[r²SCAN] manganese monogermanide (No. 221), lattice parameters set to MnSi values: B0 = 347 GPa; vs lab value: MnGe (cubic B20, P213): bulk modulus 106 GPa (powder, neutron diffraction under pressure)
[SevenNet-l3i5 (machine-learned potential)] In₂Cu₂NiAuHf₂ (No. 115): B0 = 118 GPa
[PET-MAD-S 1.6 (machine-learned potential)] AuAgTa₆ (No. 200): B0 = 171 GPa
[PET-MAD-S 1.6 (machine-learned potential)] Sn₃Pb₃Se₂Te₄ (No. 12): B0 = 33 GPa
[PET-OMAD-S+D3(BJ) (machine-learned potential)] Cd₃MgSe₃Te (No. 156): B0 = 50 GPa
[LDA] Zn2In2S2Se3 (P-3m1): B0 = 54 GPa
[MACE-MPA-0+D3(BJ) (machine-learned potential)] InHg₂CuS₄ (No. 31): B0 = 61 GPa
[PET-OMat-S (machine-learned potential)] CoCu (R-3m): B0 = 169 GPa
[r²SCAN] Mg₃HgS₃Te (No. 156): B0 = 52 GPa
[PET-MAD-S 1.6 (machine-learned potential)] Bi₂RaO₆ (No. 162): B0 = 69 GPa
[GGA-PBEsol] Cu₂Ag₂Pd₃ (No. 12): B0 = 165 GPa
[SevenNet-l3i5 (machine-learned potential)] Ca₃BaO₄ (No. 221): B0 = 92 GPa
[GGA-PBEsol] CdSn₃S₄ (No. 221), lattice parameters set to Sn₃ZnS₄ values: B0 = 75 GPa
[r²SCAN] L12 HfPt3 (Pm-3m): B0 = 255 GPa
[r²SCAN] CoRuSc₄ (No. 97), pressurized to 4 GPa: B0 = 110 GPa
[r²SCAN] Ir₃MoTi₄ (No. 139): B0 = 232 GPa